Calculated properties

HSE06 gives CdZn4SSe4 [Imm2] a computed smallest direct gap of 2.316 eV. HSE06 gives SrInSiH [P3m1] a computed smallest direct gap of 1.675 eV. r2SCAN gives InGaAlN3 [P63mc] a computed smallest direct gap of 1.330 eV. HSE06 gives ordered Hf0.5Zr0.5O2 [P2/c] a computed smallest direct gap of 5.864 eV. HSE06 gives MgAg2SnS4 [I-42m] a computed smallest direct gap of 1.637 eV. HSE06 predicts that BeZnSn2As4 [I-42m] has a computed smallest direct gap of 0.932 eV and a hole mass (harmonic mean over directions) of 0.137 m_e. CAM-B3LYP gives Au2CdSiSe3Te [Cm] a computed smallest direct gap of 3.115 eV. HSE06 predicts that BaCa3Te4 [Pm-3m] has a computed smallest direct gap of 2.327 eV. HSE06 predicts that AsNO [I212121] (keeping the PNO lattice) has a computed smallest direct gap of 4.857 eV. r2SCAN+D3(BJ) predicts that wurtzite-stannite MgCu2SiSe4 has a computed smallest direct gap of 1.342 eV. DSH predicts that ZrHf2SSe5 [P3m1] has a computed smallest direct gap of 1.849 eV. HSE06 predicts that KLi2F3 [I4/mmm] has a computed smallest direct gap of 9.401 eV. LDA gives zinc germanium diphosphide [P-4m2] ((001) biaxial strain, ε = +2%) (remark: doubtful: the gap is so narrow that the bands may be crossed or inverted) a computed smallest direct gap of 0.155 eV. Experiment gives unstrained ZnGeP2 (I-42d) a smallest direct gap of 2.34 eV (300 K, reflectance spectra). HSE06 predicts that Zn3S2Se [R3m] ((0001) biaxial strain, ε = +1.5%) has a computed smallest direct gap of 2.763 eV. HSE06+D3 gives ZrTiSnSe6 [P3m1] (uniaxial [0001] strain of +0.5%) a computed smallest direct gap of 0.927 eV, an energy relative to the unstrained cell of 0.053 meV/atom and a uniaxial stress, positive in tension of 0.117 GPa. r2SCAN gives Al4SiC4 [P63mc] ((0001) biaxial strain, ε = -1.5%) a computed smallest direct gap of 2.163 eV. In experiments on unstrained Al4SiC4 (hexagonal wurtzite-type Al4SiC4, P63mc), the smallest direct gap is 3.2 eV (phase modulated spectroscopic ellipsometry). HSE06 predicts that AgAl3P2Se2 [P-4m2] has a computed smallest direct gap of 2.251 eV. HSE12s predicts that CaPdF6 [Fm-3m] (keeping the SrPdF6 lattice) has a computed smallest direct gap of 4.987 eV. M11-L predicts that Br2ICl [C2/m] (-3% biaxial strain in the (001) plane) has a computed smallest direct gap of 1.569 eV. HISS predicts that In2Ga2AsSbP2 [Pm] (under an applied pressure of 1 GPa) has a computed smallest direct gap of 1.110 eV. HSE06 predicts that Zn8SeTe7 [P3m1] (-1% biaxial strain in the (10-10) plane) has a computed smallest direct gap of 1.629 eV, an energy relative to the unstrained cell of 1.676 meV/atom and a mean in-plane stress, positive in tension of -0.957 GPa. optB88-vdW gives In4Se3S [R3m] (-1% uniaxial strain along [11-20]) a computed smallest direct gap of 0.462 eV. HSE06 predicts that Al4NP2As [R3m] (on the lattice of Ga4NP2As) has a computed smallest direct gap of 0.503 eV. HSE06+D3(BJ) gives POF [P21] a computed smallest direct gap of 5.386 eV.